Computed values

According to HSE06, RbInTe2 in I4/mcm has a calculated bandgap energy of 1.94 eV.
At the GW (G0W0 from HSE06) level, ordered Sn0.5Ge0.5Te in Pm (start: HSE06) shows a calculated bandgap energy of 0.33 eV.
At the r2SCAN+rVV10 level, BaSnSb2 in I4/mcm shows a calculated bandgap energy of 0.00 eV.
At the r2SCAN level, Ag2Al2TeSe3 in C2 shows a calculated bandgap energy of 1.70 eV.
At the an optimally tuned hybrid with spin-orbit coupling level, MgSiAsP in I212121 shows a calculated bandgap energy of 2.11 eV.
According to DD-RSH-CAM with spin-orbit coupling, CsCu3S2 in C2/m has a calculated bandgap energy of 2.26 eV.
At the HSE06 with spin-orbit coupling level, Li2Se2 in P-1 shows a calculated bandgap energy of 1.51 eV.
According to HSE06, RaPbCl2F2 in P4mm has a calculated bandgap energy of 4.96 eV.
At the r2SCAN level, Gd2ReO5 in P4/n shows a calculated bandgap energy of 1.16 eV.
In the lab, Mg0.2Zn0.8O (wurtzite, P63mc) shows a band gap of 3.58 eV (film, 300 K, UV-Vis transmittance and reflectance). According to HSE06, ordered Mg0.2Zn0.8O in I-4m2 has a calculated bandgap energy of 2.83 eV.
When Ba2In2O5 (Ima2) is measured, the optical gap is 2.94 eV (at an unstated temperature, by diffuse reflectance spectroscopy, on a polycrystal). According to G0W0 with spin-orbit coupling, Ba2In2O5 in Ima2 has a calculated bandgap energy of 2.59 eV.
At the HSE06 level, Ti3As4O12 in Ccc2 shows a calculated bandgap energy of 3.07 eV.
At the HSE06 level, Rb3TaSe4 in Pnma shows a calculated bandgap energy of 3.17 eV.
At the HSE06 level, Hf7SiO16 in P1 shows a calculated bandgap energy of 6.11 eV.
According to r2SCAN+rVV10, Li2InAlS4 in I-4 has a calculated bandgap energy of 3.46 eV.
At the r2SCAN+U level, In3CrF6 in R-3 shows a calculated bandgap energy of 1.51 eV.
At the evGW0 level, Y3BiS6 in P21/m shows a calculated bandgap energy of 3.09 eV.
At the HSE06 level, CaY2O4 in Cmcm shows a calculated bandgap energy of 4.72 eV.
At the r2SCAN+rVV10 level, Ru5Rh7 in Cmmm shows a calculated bandgap energy of 0.00 eV.
At the r2SCANh level, ordered Hg0.75Zn0.25Te in I-42m shows a calculated bandgap energy of 0.46 eV.
At the r2SCAN level, Ti(SeO3)2 in P21/c shows a calculated bandgap energy of 2.93 eV.
At the an optimally tuned hybrid with spin-orbit coupling level, Rb2Te3 in Pnma shows a calculated bandgap energy of 1.75 eV.
According to HSE06, NdNb2O6F in Imma (remark: 4f levels left out) has a calculated bandgap energy of 3.98 eV.
According to r2SCAN, BiMg2O2(AsO4) in Cmcm has a calculated bandgap energy of 4.07 eV.